First-principles data

[LDA] Fe4CoNi15 (No. 123): DOS within ~0.4 eV of EF = 1.122 states/eV per atom, spin polarization near EF = -60.73 %, highest spin magnetic moment among all atomic sites = 2.759 μB
[HSE03] LaYAgAl (No. 99), lead dopant on an aluminum site (Pb_Al), 1-in-8 replacement: DOS within ~0.4 eV of EF = 0.587 states/eV per atom
[HISS] Sc3ZrN4 (No. 65): DOS within ~0.4 eV of EF = 0.128 states/eV per atom
[HSE06+D3(BJ)] Hf5S3Se5Te2 (P3m1), neutral S-on-Se antisite (site 5 of 5), 45-atom cell: DOS within ~0.4 eV of EF = 0.149 states/eV per atom
[r²SCAN] CaMg2Co9 (No. 12), zinc dopant on a magnesium site (Zn_Mg), 1-in-6 replacement: DOS within ~0.4 eV of EF = 0.795 states/eV per atom, spin polarization near EF = -64.64 %, net magnetic moment of the simulation cell (spin only) = 44.69 μB, highest spin magnetic moment among all atomic sites = 1.929 μB
[HSEsol] Cu7P (No. 225), neutral phosphorus-on-copper antisite (P_Cu) (next to 10 Cu and 2 P), cell size N_atoms = 32: DOS within ~0.4 eV of EF = 0.239 states/eV per atom
[r2SCAN+D4] CaCuO2 (Cmmm), neutral Cu vacancy (4-fold site), 32-atom cell: DOS within ~0.4 eV of EF = 0.269 states/eV per atom
[r2SCAN+rVV10] ScNi4Ga (No. 216): DOS within ~0.4 eV of EF = 0.724 states/eV per atom
[PBEsol] CaLaRu2Sn2 (No. 99), bismuth dopant on a tin site (Bi_Sn) (site 2 of 2), 1-in-8 replacement: DOS within ~0.4 eV of EF = 0.618 states/eV per atom
[r2SCAN+SOC] Ga4N2AsSb (P-4m2), neutral Ga-on-As antisite, 32-atom cell (remark: doubtful): DOS within ~0.4 eV of EF = 0.212 states/eV per atom
[PBEsol] CoHfF6 (No. 225), copper dopant on a cobalt site (Cu_Co), 1-in-4 replacement (remark: doubtful): DOS within ~0.4 eV of EF = 0.472 states/eV per atom, spin polarization near EF = -65.11 %, net magnetic moment of the simulation cell (spin only) = 8.579 μB, highest spin magnetic moment among all atomic sites = 2.705 μB
[r2SCAN+D3(BJ)] W2V2S5Te3 (No. 156): DOS within ~0.4 eV of EF = 0.271 states/eV per atom, spin polarization near EF = -7.33 %, highest spin magnetic moment among all atomic sites = 1.109 μB
[optPBE-vdW] La2Ru2Zn (C2/m), neutral Zn interstitial, 30-atom cell: DOS within ~0.4 eV of EF = 0.673 states/eV per atom
[PBEsol] Ba2MgPtO6 (Fm-3m), neutral O vacancy, 30-atom cell: DOS within ~0.4 eV of EF = 0.621 states/eV per atom
[r²SCAN] LaCuPdSb2 (No. 129), neutral boron interstitial defect (B_i), cell size N_atoms = 40: DOS within ~0.4 eV of EF = 0.332 states/eV per atom
[r²SCAN] Y3TaPt12 (No. 123), neutral yttrium vacancy defect (v_Y) (site 1 of 2), cell size N_atoms = 32: DOS within ~0.4 eV of EF = 0.582 states/eV per atom
[AM05] IrCuAl2 (No. 225), zinc dopant on an aluminum site (Zn_Al), 1-in-16 replacement: DOS within ~0.4 eV of EF = 0.368 states/eV per atom
[HSE06] ZrNi2Si2 (No. 139), titanium dopant on a zirconium site (Ti_Zr), 1-in-5 replacement: DOS within ~0.4 eV of EF = 0.414 states/eV per atom
[r²SCAN] WAl4 (No. 8), gallium dopant on an aluminum site (Ga_Al) (site 4 of 7), 1-in-24 replacement: DOS within ~0.4 eV of EF = 0.303 states/eV per atom
[rMS-RPBEl] EuCu2Ge2 (No. 69): DOS within ~0.4 eV of EF = 1.480 states/eV per atom, spin polarization near EF = 79.26 %, highest spin magnetic moment among all atomic sites = 6.472 μB [experiment: EuCu2Ge2 (I4/mmm): ordered moment 6.7 μB (polycrystal, for Eu, 5 K, neutron powder diffraction)]
[r2SCAN+SOC] ordered SrMg0.25Zn0.75 (No. 25): DOS within ~0.4 eV of EF = 0.846 states/eV per atom
[r²SCAN] V3MoO6 (No. 146), nitrogen dopant on an oxygen site (N_O) (site 2 of 2), 1-in-24 replacement (remark: doubtful): DOS within ~0.4 eV of EF = 0.410 states/eV per atom, spin polarization near EF = 69.44 %, net magnetic moment of the simulation cell (spin only) = 13 μB, highest spin magnetic moment among all atomic sites = 1.583 μB
[LDA] V3S4 (No. 176): DOS within ~0.4 eV of EF = 0.607 states/eV per atom
[r2SCAN+D3(BJ)-ATM] La5PSe4 (No. 139): DOS within ~0.4 eV of EF = 0.512 states/eV per atom